DFT results

1. HoCuO3 (Pbcm): r2SCAN+U (remark: 4f moments left out) magnetic moment 0.0 μB per atom
2. InGa3O6 (Cm): r2SCAN meta-GGA magnetic moment 0.0 μB per atom
3. ZnAl4ON4 (P63mc): r2SCAN meta-GGA volume 11 Å³ per atom
4. CrMoO3 (R-3): r2SCAN+U formation energy -2.1 eV per atom
5. NaLiC12 (Immm), spin-orbit: if heavy: anisotropic Eliashberg theory in r2SCAN superconducting temperature by anisotropic Eliashberg theory in r2SCAN, with any correction for spin-orbit coupling 2.0 K
6. CaInO2 (R-3m): r2SCAN meta-GGA formation energy -2.0 eV per atom
7. BaSn3S4 (R3): r2SCAN+rVV10 volume 29 Å³ per atom
8. Cu2O(SeO3) (C2/m): r2SCAN+U magnetic moment 0.0 μB per atom; vs measured: Cu2O(SeO3) (P213): saturation moment per atom 0.151 μB (single crystal, 5 K, magnetometry)
9. Lu3Sc2Ge3 (P63/mcm): r2SCAN meta-GGA bulk modulus 87 GPa
10. CuAlTeSe (I212121): r2SCAN+rVV10 formation energy -0.5 eV per atom
11. TlBi2 (P6/mmm): DFT (PBEsol) magnetic moment 0.0 μB per atom
12. Lu8Zr5O22 (Amm2): r2SCAN0 calculated band gap 6.5 eV
13. Mg3Ti4N7 (R3): r2SCAN meta-GGA density 4.46 g/cm³, energy above competing phases 9 meV/atom, cohesive energy 5.71 eV/atom, states at Fermi level 0.16 per eV per atom
14. Ni3GaGe2 (P6/mmm): DFT (PBEsol) calculated band gap 0.0 eV
15. RbNa2PO4 (Pna21): r2SCAN meta-GGA formation energy -2.4 eV per atom
16. CdGa26P26S (R3m): r2SCANh magnetic moment 0.0 μB per atom
17. Sn2SeS (Pmc21), temperature: 300: Boltzmann equation in PET-MAD, on a structure that the potential relaxed and DFT didn't mean lattice thermal conductivity at 300 K by the Boltzmann equation in a learned potential 1.95 W/(m K), lattice thermal conductivity in its best direction at 300 K by the Boltzmann equation in a learned potential 3.55 W/(m K), lattice thermal conductivity in its worst direction at 300 K by the Boltzmann equation in a learned potential 0.81 W/(m K), ratio of the best direction's lattice thermal conductivity to the worst's at 300 K by the Boltzmann equation in a learned potential 4.36, mean lattice thermal conductivity with one isotope of each element at 300 K by the Boltzmann equation in a learned potential 1.99 W/(m K), mean width of the phonons, as a share of their frequency, at 300 K by the Boltzmann equation in a learned potential 2.01 %
18. ScNiAl2 (Cmcm): r2SCAN meta-GGA formation energy -0.7 eV per atom
19. ScCoB4 (Cmmm), spin-orbit: if heavy: phonons alone in r2SCAN, at 300 K phonon-limited resistivity at 300 K 19.17 μΩ cm, mean free path of electrons at 300 K in r2SCAN, with any correction for spin-orbit coupling 10.3 nm
20. AlN (Pmn21): r2SCAN meta-GGA volume 11 Å³ per atom; vs measured: AlN (P63mc): volume 10.43 Å³/atom (diffraction)
21. Nb2Cr2C3 (3 1 -1) surface (C2/m): r2SCAN meta-GGA surface energy 1.9 J/m²
22. Sc3B3N (P-3m1), spin-orbit: if heavy: r2SCAN meta-GGA phonon-limited resistivity at 300 K along the best direction in r2SCAN, with any correction for spin-orbit coupling 18.02 μΩ cm, ratio of the highest to the lowest resistivity by direction in r2SCAN, with any correction for spin-orbit coupling 6.51, phonon-limited resistivity at 77 K by Ziman's formula in r2SCAN, with any correction for spin-orbit coupling 1.06 μΩ cm, rise of the phonon-limited resistivity with temperature at 300 K in r2SCAN, with any correction for spin-orbit coupling 0.489 % per K, Drude lifetime of the electrons at 300 K in r2SCAN, with any correction for spin-orbit coupling 20.0 fs, plasma energy in r2SCAN, with any correction for spin-orbit coupling 3.12 eV
23. BeAl2Se4 (Fd-3m): DFT (PBEsol) calculated band gap 1.3 eV
24. MgZn5Be4S10 (Cm): r2SCAN meta-GGA volume 18 Å³ per atom